DFT results

| compound | symmetry | method | result | measured |
|---|---|---|---|---|
| SnSeS | P2/m | DD-r2SCANH | calculated band gap 1.5 eV | SnSeS (alloy, P-3m1): band gap = 1.59 eV (nanostructure, diffuse reflectance) |
| CGeSi₃Sn₅ | #8 | HISS | energy of mixing from Sn5GeSi4 and Sn5GeC4 in the Imm2 structure 62.97 meV/atom | - |